DFT results

| Compound | Symmetry | System | Method | Result | measured |
|---|---|---|---|---|---|
| Al3BP4 | R3m, No. 160 | - | rMGGAC | calculated smallest valence-to-conduction band gap at the same k-point 1.857 eV | - |
| C10HgMn2O10 | P-1, No. 2 | +3% (010) biaxial strain | optB86b-vdW+U | calculated smallest valence-to-conduction band gap at the same k-point 2.797 eV | - |
| wurtzite GaP | P63mc | +4.5% shear strain between [1-100] and [0001] | B1WC | calculated smallest valence-to-conduction band gap at the same k-point 2.119 eV | GaP (P63mc): band gap 2.19 eV (nanostructure, film, 10 K, photoluminescence excitation) |
| SnBrI | Pnma, No. 62 | under biaxial strain of +1.5% in the (001) plane, other dimensions fixed | DD-PBE0 | calculated smallest valence-to-conduction band gap at the same k-point 3.246 eV | - |
| Sr2Cu2MgO2Se2 | I4/mmm, No. 139 | under 16 GPa pressure | DD-r2SCANH | calculated smallest valence-to-conduction band gap at the same k-point 3.392 eV | - |
| K2InBiI6 | R3 | - | HSE12s | calculated smallest valence-to-conduction band gap at the same k-point 1.778 eV | - |
| Cs2AuH5 | I4mm, No. 107 | under biaxial strain of -3% in the (001) plane, other dimensions fixed | HSE03 | calculated smallest valence-to-conduction band gap at the same k-point 2.007 eV; hole effective mass m_h* harmonically averaged over directions 1.288 mₑ | - |
| NiAs-type barium monoxide | - | under 4 GPa pressure | HSE06 | calculated smallest valence-to-conduction band gap at the same k-point 3.842 eV | BaO (NaCl type, Fm-3m) at ambient pressure: smallest direct gap 3.98 eV (single crystal, 2 K, direct gap at X point) |
| Bi3SbSeTe5 | R3m, No. 160 | under 1 GPa pressure | HSE06+D3 | calculated smallest valence-to-conduction band gap at the same k-point 0.644 eV | - |
| BaSrGa2F10 | C2 | - | EV93 | calculated smallest valence-to-conduction band gap at the same k-point 6.409 eV | - |
| Zn4In2AsPN8 | Pm, No. 6 | - | HSE06 | calculated smallest valence-to-conduction band gap at the same k-point 2.640 eV | - |
| ZrTeF2 | Pmmn, No. 59 | - | r2SCAN | calculated smallest valence-to-conduction band gap at the same k-point 0.754 eV | - |